Task: estimate the r2SCAN+rVV10 result for monoclinic ScIn2S4 (C2/m).
Answer: volume per atom 23 Å³/atom

Q: What does DFT-r2SCAN give for the (100) surface of pyrite-type CdSe2 (Pa-3) (remark: on (100), next to Se)?
A: The activation barrier E_a for dissociative adsorption of H2(g) calculated with the r2SCAN functional is 1.105 eV, the r2SCAN energy of H2 fragments coadsorbed on neighboring sites is 0.93 eV and the transition-state energy E_TS for dissociative adsorption of H2 (r²SCAN) is 1.11 eV.

Task: estimate the r2SCAN+rVV10 result for Ag2GeTeS2 (Cmc21).
Answer: heat of formation -0.2 eV/atom

Task: estimate the DFT-PBEsol result for the (110) surface of CeRu4Sb12 (Im-3).
Answer: surface formation energy 1.5 J/m²

Q: What does r2SCAN+rVV10 give for a neutral vacant O site in trigonal K2Ga4O7 (P-31m) (O-rich)?
A: The formation energy E_f is 5.0 eV.

Q: What does DFT-r2SCAN give for an isolated Bi solute atom in cubic Mn3Co8Si5 (Pm-3m)?
A: The Bi solution enthalpy is 2.53 eV, the Bi dissolution enthalpy under solute-saturated conditions is 2.53 eV and the volume change per Bi solute atom is 13.5 Å3.

Task: estimate the DFT-r2SCAN result for Al7RhRu8O32 (P-1) (remark: the magnetic order is undecided).
Answer: highest magnetic moment on any atom 1.39 μB, magnetization 0.00 T and absolute value of the spin polarization at E_F 0.00 %

Q: What does DFT-HSE06 give for rhombohedral Ba3Mn2O8 (R-3m)?
A: The theoretical band gap is 3.7 eV.

Q: What does DFT-r2SCAN give for NiAs-type VP (spin-restricted)?
A: The volume per atom is 13 Å³/atom.
In the lab, VP (P63/mmc) shows a volume of 13.62 Å³/atom (diffraction).

Q: What does DFT-r2SCAN give for interstitial F in HfTaC (Pnma)?
A: The F–host binding energy for a single guest atom is 2.52 eV, the ΔV_rel(F_i) is 5.2 Å3 and the change in the cell's net magnetic moment due to a single fluorine interstitial is 0.00 μB.

Q: What does DFT-r2SCAN give for the (10-13) surface of BaZrTeO6 (P-31c) (remark: may be polar)?
A: The surface formation energy is 1.0 J/m².

Task: estimate the DFT-r2SCAN result for monoclinic Cd31FeO16Te16 (C2) (remark: the magnetic order is undecided).
Answer: magnetic moment per atom 0.1 μB/atom

Q: What does DFT-r2SCAN give for rhombohedral La3RhO6 (R-3)?
A: The magnetic moment per atom is 0.0 μB/atom.

Q: What does DFT-PBEsol give for tetragonal Ti5Te4 (I4/m)?
A: The heat of formation is -0.7 eV/atom.

Task: estimate the r2SCAN+rVV10 result for monoclinic BiInTe (P2_1/m).
Answer: heat of formation -0.3 eV/atom

Task: estimate the DFT-r2SCAN result for the (103) surface plane of orthorhombic UMoC2 (Pnma).
Answer: surface formation energy 2.4 J/m²

Task: estimate the DFT-r2SCAN result for Sr10Fe10O29 (Pmmm).
Answer: ρ_calc 5.56 g/cm3, ΔE vs. competing phases 6 meV/atom, crystal binding energy relative to isolated atoms 5.30 eV/atom and N(E_F) 0.09 per eV per atom

Task: estimate the DFT-r2SCAN result for the (01-12) surface plane of rhombohedral Ca8Pt7SnF48 (R-3).
Answer: surface formation energy 0.4 J/m²

Q: What does DFT-r2SCAN give for tetragonal Fe4CoSi (P4/mmm)?
A: The heat of formation is -0.2 eV/atom.

Q: What does QSGW give for PF5 (P63/mmc)?
A: The minimum direct band gap (QSGW) is 15.65 eV.

Task: estimate the DFT-PBEsol result for C15 LaRu2 (Fd-3m).
Answer: theoretical band gap 0.0 eV
Experiment gives it a band gap of 0 eV (a metal, no gap).

Q: What does DFT-r2SCAN give for the (100) surface plane of Ag?
A: The workfunction is 4.2 eV.
Experimentally, it has a work function of 4.6 eV ((100) face).

Q: What does r2SCANh give for Y4Bi8Ta3PO28 (P2/m)?
A: The heat of formation is -2.4 eV/atom.

Q: What does HSE06 with spin-orbit coupling where it matters, at 300 K give for trigonal Sr3Al3Ge2SbO14 (P321)?
A: The m*_DOS,e (HSE06) is 0.43 m0.